Calculated properties

r²SCAN+rVV10 predicts that a (10-10)-oriented Sc2S3 surface (space group R-3c) (d_slab = 3.7 Å) has a calculated minimum direct energy gap of 2.871 eV. As measured, bulk Sc2S3 (Fddd) has a band gap of 2.78 eV.

DFT-r2SCAN predicts that Ca2LaYGa4Si4 (space group C2/m) has a calculated band gap of 0.00 eV.

revTPSS predicts that CsAg3Se2 (space group C2/m) (remark: doubtful: it includes the strain energy of another functional's geometry) has a formation energy per atom of -0.40 eV per atom.

r²SCAN+D3(BJ) predicts that a (010)-oriented ordered NaCl0.8Br0.2 surface (space group C2/m) (d_slab = 8.0 Å) has an ionization potential of 6.48 eV.

OFR2 gives the (110) surface of KLiZnO2 (space group C2/m) (9.4 Å film) an ionization potential of 3.55 eV.

DFT-r2SCAN gives Pt12HfIn7 (space group P3m1) (intermediate pair configuration) (remark: doubtful: the reference from which the result counts may be unsound) a pair binding energy (negative = bound) of -0.651 eV.

DFT-r2SCAN gives a (010)-oriented MgZn2O3 surface (space group Cc) (d_slab = 14.5 Å) a surface energy γ of 1.33 J m⁻².

DD-RSH-CAM predicts that a neutral yttrium monovacancy in La2YLuO6 (space group P2_1/c) (supercell of 40 atoms) has a calculated largest energy gap near the Fermi level of 4.364 eV, a calculated highest occupied to lowest unoccupied eigenvalue gap of 1.523 eV, a cell spin magnetic moment of 3 Bohr magnetons and a maximum atom-resolved spin moment of 0.512 Bohr magnetons.

SCAN+rVV10 predicts that gadolinium incorporated on the titanium sublattice in LiNbO3-type ZnTiO3 (space group R3c) (site fraction 1/8) has a cell spin magnetic moment of 6 Bohr magnetons and a maximum atom-resolved spin moment of 6.795 Bohr magnetons.

DFT-r2SCAN predicts that CsAcSSe (space group R3m) has a unit-cell parameter a of 4.523 angstrom and a c of 25.20 angstrom.

r²SCAN+SOC predicts that a neutral zinc monovacancy in TiNbZn2 (space group P4/mmm) (32-site supercell, all Δμ = 0 relative to the elemental phases) (remark: doubtful: it includes the strain energy of another functional's geometry) has a formation energy E_f of 2.56 eV.

MS0 gives a two-dimensional structure of MgPt3O8 (space group R-3m) (2-layer) (remark: doubtful) a work function of 7.50 eV.

DFT (LDA) predicts that a (110)-oriented TiAgCuAl surface (space group P4mm) (d_slab = 6.0 Å) (remark: doubtful: it includes the strain energy of another functional's geometry) has a surface energy γ of 1.95 J m⁻².

DFT-PBEsol predicts that Ga5Al2N7 (space group Imm2) has a formation energy per atom of -0.83 eV per atom.

DFT-HSE06 predicts that tin incorporated on the antimony sublattice (next to 4 Al) in ordered In0.25Al0.75Sb (space group P-4m2) (site fraction 1/16) has a calculated largest energy gap near the Fermi level of 1.258 eV and a calculated highest occupied to lowest unoccupied eigenvalue gap of 0.000 eV.

PET-OMat-S+D3(BJ) (machine-learned potential) predicts that phosphorus incorporated on the selenium sublattice in HfSn2Se6 (space group R-3) (site fraction 1/24) has a substitutional energy of 1.77 eV.

r²SCAN+rVV10 predicts that a (010)-oriented ordered Cd0.75Zn0.25Se0.75Te0.25 surface (space group Cm) (d_slab = 6.4 Å) has a calculated minimum direct energy gap of 2.136 eV.

SevenNet-0 (machine-learned potential) gives Sr-åkermanite (Sr2MgSi2O7) a volume per atom of 14.3 Å^3/atom. In experiments on Sr2MgSi2O7 (P-421m), the volume is 13.81 Å³/atom (293 K, diffraction).

HISS+SOC predicts that Sc6GaN7 (space group I4/mmm) has a calculated largest energy gap near the Fermi level of 1.611 eV and a calculated highest occupied to lowest unoccupied eigenvalue gap of 1.611 eV.

DFT-PBEsol gives BaRuV2O8 (space group P-3m1) a density of states within about 0.4 eV of the Fermi energy of 0.300 states/eV per atom, a spin polarisation near the Fermi level of -56.90 %, a G_H of 28.73 GPa, an aggregate Young's modulus Y (VRH) of 76.45 GPa, an elastic stiffness coefficient c11 of 139.6 GPa and an elastic stiffness coefficient c12 of 78.09 GPa.

DFT-PBEsol gives MgZr2Pt2 (space group P4/mbm) a density of states within about 0.4 eV of the Fermi energy of 0.643 states/eV per atom.

DFT-HSE06 gives ordered Hf0.25Zr0.25Ti1.5Ge (space group Amm2) a formation energy per atom of -0.67 eV per atom.

DFT-PBEsol gives a (11-20)-oriented FeCo3Ni4 surface (space group R3m) (d_slab = 3.7 Å) a mean distance to the closest neighbouring atom of 2.318 angstrom, a height difference between the highest and lowest nuclei in the film of 2.363 angstrom and a shortest nearest-neighbor distance of 2.219 angstrom.

r²SCAN+rVV10 gives a (100)-oriented ordered CdS0.8Se0.2 surface (space group I-4) (d_slab = 18.6 Å) an ionization potential of 6.06 eV.

DFT-PBEsol gives sulfur incorporated on the tellurium sublattice in AgAuTe (space group C2/m) (with 25% sulfur) a unit-cell parameter a of 7.530 angstrom, a b of 6.676 angstrom, a c of 5.501 angstrom, a mean dopant–neighbour distance over the 4 closest atoms of 2.493 angstrom and a relative change in volume per atom of -2.010 %.

DFT-PBEsol predicts that a (010)-oriented CaLaIrCu surface (space group Amm2) (d_slab = 10.1 Å) has a density of states within about 0.2 eV of the Fermi energy of 0.693 states/eV per atom.

optPBE-vdW gives Ti substituting for Mn in CrMnAs (space group P4/nmm) (1 in 8) (remark: doubtful: it includes the strain energy of another functional's geometry) a substitutional energy of -1.21 eV.

r²SCAN+D3(BJ) predicts that Y6Cu2ZnAg3 (space group I4mm) has a volume per atom of 22.1 Å^3/atom.

MACE-MPA-0 (machine-learned potential) predicts that La substituting for Ti in Ti3Sn (space group Pm-3m) (1 in 24) has a substitutional energy of 1.19 eV.

mBEEF predicts that nitrogen incorporated on the sulfur sublattice (site 2 of 3) in SnPtS3Te (space group P3m1) (site fraction 1/12) has a density of states within about 0.4 eV of the Fermi energy of 0.323 states/eV per atom.

DFT-r2SCAN gives CsPbI3 (space group Cmcm) a unit-cell parameter a of 4.783 angstrom, a b of 15.84 angstrom, a c of 12.41 angstrom, a density of 5.092 g/cm^3, a mean distance to the closest neighbouring atom of 3.375 angstrom and an I–neighbour distance averaged over the 2 closest atoms of 3.255 angstrom.

DFT-PBEsol gives a (010)-oriented InPd4Sb3 surface (space group Imm2) (d_slab = 5.6 Å) a work function of 4.69 eV.